{"compound": "Co₄Ga₂GeSc₉", "space_group": "P4/mmm, No. 123", "system": "neutral vacancy on the Sc sublattice, Sc-rich regime", "method": "DFT (r2SCAN)", "formation energy [eV]": 0.40}
{"compound": "orthorhombic AgInS₂", "method": "hybrid DFT (HSE06)", "volume [Å³ per atom]": 24.8, "experiment": "volume 24.22 Å³/atom (diffraction)"}
{"compound": "LiCaMgSiN3", "space_group": "C2/m", "method": "HSEsol", "volume [Å³ per atom]": 11.3}
{"compound": "Ca3Sc3AlSi2", "space_group": "Fmmm", "method": "DFT (r2SCAN)", "shear modulus [GPa]": 32, "Young's modulus [GPa]": 79}